* Sb3GaAs4 in P3m1, at a pressure of 1 GPa: PET-MAD-S 1.6 (machine-learned potential) atomic volume 28.6 Å³ per atom
* R-Nb2O5 in C2/m, +2% biaxial strain in the (001) plane: WC (remark: doubtful: the result may owe much to the strain of another method's geometry) calculated direct band gap 2.781 eV; vs experiment: unstrained Nb2O5 (orthorhombic, Pbam): band gap 3.5 eV
* EuAlGe in P-6m2: MACE-MPA-0 (machine-learned potential) atomic volume 23.6 Å³ per atom
* BaSrZr2O6 in Amm2, (001)-plane biaxial strain: +3.6%, cell clamped out of plane: DFT (PBEsol) average in-plane normal stress (+ tensile, − compressive) 11.52 GPa
* Ru2RhAgAl4 in R-3m: DFT-LDA DOS within ~0.2 eV of EF 0.365 states/eV per atom
* HfWO4 in Pc, -1.5% biaxial strain in the (100) plane: DFT (PBE) atomic volume 11.5 Å³ per atom
* SnSi4Ge5 in Imm2, +1.5% shear strain between [001] and [100]: MACE-MPA-0 (machine-learned potential) energy relative to the unstrained structure 0.725 meV/atom, shear stress τ 0.676 GPa
* NaCl-type mercury(II) sulfide, at a pressure of 2 GPa: DFT (PBE) DOS within ~0.2 eV of EF 0.433 states/eV per atom, Fermi velocity averaged over the Fermi surface 5.253 10⁵ m/s
* InPbSi in P63/mmc: SCAN DOS within ~0.2 eV of EF 0.416 states/eV per atom
* ordered Ge0.25Si0.75O2 in P2/m, (001) plane strained biaxially by +3%: DFT (PBEsol) hole effective mass (harmonic mean over directions) 1.323 m₀, energy relative to the unstrained structure 23.15 meV/atom, average in-plane normal stress (+ tensile, − compressive) 15.11 GPa
* WMo7 in P2/m: PW91 atomic volume 15.9 Å³ per atom
* CdHg5S6 in Pm: Stillinger-Weber (force field) bulk modulus B0 67 GPa
* VCuO4 in Imma, +1% [001] uniaxial strain: r2SCAN meta-GGA atomic volume 10.9 Å³ per atom
* GeBi2Te4, two-dimensional crystal, uniaxial Δa/a0 = -1%, with a the shortest lattice vector: SCAN hole effective mass (harmonic mean over directions) 0.445 m₀
* In2Al2P3Sb in Amm2: DFT (PBEsol) mass per unit volume 4.167 g/cm³, avg. NN distance rNN 2.468 Å, cell parameter a 4.104 Å, lattice constant b 8.299 Å, lattice constant c 11.66 Å, mean Al-site bond distance (CN = 4) 2.459 Å
* fluorite-type silicon(IV) oxide: PBE+D3 atomic volume 7.9 Å³ per atom; vs experiment: SiO2 (P3121): volume 12.56 Å³/atom (diffraction)
* ordered CdSe0.625Te0.375 in P3m1, (0001) plane strained biaxially by -2%: DFT (PBEsol) cell parameter a 4.326 Å, lattice constant c 29.38 Å, mass per unit volume 5.850 g/cm³, avg. NN distance rNN 2.664 Å, d_min(Te–first shell) 2.751 Å, distance from Te to its farthest first-shell neighbor 2.809 Å
* Li2InGaO4 in P2/m: MACE-MPA-0 (machine-learned potential) bulk modulus B0 107 GPa
* ordered GaSe0.625S0.375 in Cm: r2SCAN+rVV10 (remark: doubtful: it includes the strain energy of another functional's geometry) enthalpy of formation -0.72 eV per atom
* WMoS2Se2 in Pm, +3% [100] uniaxial strain: PBE+D3(BJ) atomic volume 18.8 Å³ per atom
* ZrTiSi2 in Pmmm, at 6 GPa: DFT-LDA (remark: doubtful: the k-mesh, or the interpolation on it, may be too coarse) DOS within ~0.2 eV of EF 0.487 states/eV per atom, Fermi velocity averaged over the Fermi surface 5.034 10⁵ m/s
* zinc blende indium mononitride: GFN1-xTB (tight binding) total energy per atom referenced to the wurtzite (B4) structure -9.41 meV/atom
* Pb3HfTi2O9 in Pmm2: DFT (PBEsol) (remark: doubtful) hole effective mass (harmonic mean over directions) 0.494 m₀
* HfSn3O8 in C222: r2SCAN meta-GGA enthalpy of formation -2.27 eV per atom